First-principles data

- orthorhombic VCoSi (Pnma), (100) surface plane, t_film = 11.8 Å: RPBE (remark: doubtful: it includes the strain energy of another functional's geometry) surface energy 3.04 J/m²
- orthorhombic ordered Hf0.25Ti0.75O2 (C222), N substituting for O (site 2 of 3), 1/24 substitution: MACE-MPA-0 (machine-learned potential) substitution energy 4.12 eV
- trigonal Sc2InAlN4 (P3m1), (11-20) surface plane, t_film = 5.2 Å: DFT-PBE ionization energy 4.41 eV
- zinc-blende ZnSe (F-43m), (110) surface, 6.0 Å film: DFT-PBEsol electron affinity 3.74 eV; vs expt.: electron affinity 4.12 eV ((110) face, photoemission ionisation energy minus band gap)
- orthorhombic TaWC2 (Pmm2), neutral C vacancy (next to 4 Ta and 2 W), 32-atom cell, μi = μi(pure element): DFT (r2SCAN) formation energy 1.27 eV
- orthorhombic NaNO2 (Imm2), (010) surface plane, t_film = 5.4 Å: PET-MAD-S 1.6 (machine-learned potential) surface energy 0.40 J/m²
- 2H-SiC, (10-10) surface plane, 5.3 Å film with H-terminated surfaces: PET-OMAD-S (machine-learned potential) surface energy relative to the bulk and H2 molecules -0.023 J/m²
- LiCl (Immm), neutral Cl interstitial, under +1.5% of biaxial strain in the (110) plane, 54-atom cell, Cl-rich: WC (remark: doubtful) formation energy 2.24 eV
- In4Al2As3Sb3 (P3m1), Ge substituting for Sb (site 3 of 3), 1 in 9: PBE+D3 calculated gap between filled and empty levels 0.000 eV
- monoclinic Sc3GaBAl3N8 (Pm): WC (remark: doubtful: it includes the strain energy of another functional's geometry) formation energy -1.21 eV per atom
- α-PbO, isolated sheet, 1L: revPBE calculated smallest direct gap 2.635 eV; vs expt.: bulk PbO (P4/nmm): smallest direct gap 2.84 eV (300 K, optical absorption)
- hexagonal NbReSi (P-62m), (10-10) surface plane, t_film = 6.0 Å: AM05 density of states within about 0.2 eV of the Fermi level 1.014 states/eV per atom